First-principles data

Crystal; Symmetry; Case; experiment; Theory; Remark; Calculated direct gap Eg,dir [eV]
GaIn₂Sc₃Se₆Te₃; -; free-standing 2D crystal; -; DFT-PBEsol; doubtful: the gap is so narrow that the bands may be crossed or inverted; 0.244
Cs2ClBr; C2/m; -; -; HSE06@PBE; -; 5.540
orthorhombic tantala; Pmm2, #25; -; Ta2O5 (Amm2): band gap = 4.0 eV (powder, diffuse reflectance); DFT-PBEsol; -; 2.521
cubic Cs₃P; Fm3̄m, #225; at 2 GPa; -; DFT-HSE06; -; 1.763
alpha-CdSO4; Pmn21; +2% biaxial strain in the (100) plane; -; HSE06@PBE; -; 5.009
tin(II) sulfide; -; free-standing 2D crystal; -; DFT (LDA); -; 1.279
Sr4ZrTi3O12; Pmmm; -0.5% biaxial strain in the (010) plane; -; MS2; -; 2.512
HfZr2GeO8; Amm2; -; -; r2SCAN+rVV10; -; 3.215
tetragonal Br₂Li₄SrTe₂; P4/mmm, #123; -; -; DFT-r2SCAN; -; 2.946
trigonal Mg₂O₃Zn; P3̄m1, #164; -2% biaxial strain in the (0001) plane; -; HSE06@PBE; -; 5.551
trigonal ordered Ge₀.₂₅Si₀.₇₅O₂; P3m1, #156; -; -; AM05; -; 4.604
hexagonal Ca₂H₃NO₆; P6̄2m, #189; -; -; GW (G0W0 from PBE); -; 6.863
rhombohedral ordered AlP₀.₅As₀.₅; R3m, #160; +3% uniaxial strain along [0001], other dimensions held; -; HSE06@PBE; -; 2.844
orthorhombic indium oxybromide; Pmmn, #59; +3% uniaxial strain along [010]; -; HSE06@PBE; -; 3.090
cubic lanthanum arsenide; F4̄3m, #216; -; -; DFT-HSE06; -; 1.997
InS; -; sheet, -1.5% uniaxial strain in its plane, at right angles to a shortest lattice vector; -; PBE+SOC; -; 2.317
trigonal CGa₂S; P3m1, #156; +1.2% biaxial strain in the (10-10) plane; -; DFT (LDA); -; 1.262
trigonal HfO₆Sn₂; P3̄m1, #164; -; -; HSE06@PBE; -; 3.744
Ba3CaCl8; Pm-3m; -; -; DFT (LDA); -; 4.374
rhombohedral ordered Cd₀.₄Hg₀.₆S₀.₆Se₀.₄; R3m, #160; -; -; HSEsol; -; 0.454
ScF3; R-3c; -; -; DFT-HSE06; -; 8.843
WZ gallium(III) arsenide; -; +0.75% uniaxial strain along [0001]; unstrained GaAs (zincblende, F-43m): band gap = 1.43 eV; HSE06@PBE; -; 1.036
orthorhombic ordered AlP₀.₂₅As₀.₅Sb₀.₂₅; Pmm2, #25; -; -; GW (G0W0 from PBE); -; 1.420
tetragonal IMgS₂Sc; I4̄m2, #119; -1.5% biaxial strain in the (001) plane; -; PBE0; -; 3.994